DFT results

monoclinic H3NaO6Se2 (space group P21/c, monoclinic); HSE06+D3; average volume per atom 12 Å^3/atom
rhombohedral BiKSe2 (space group R-3m, rhombohedral); vdW-DF3-opt2; unit-cell parameter a 4.264 Å; c-axis lattice parameter 22.843 Å; vs experiment: a = 4.264, c = 23.029 Å (298 K, diffraction)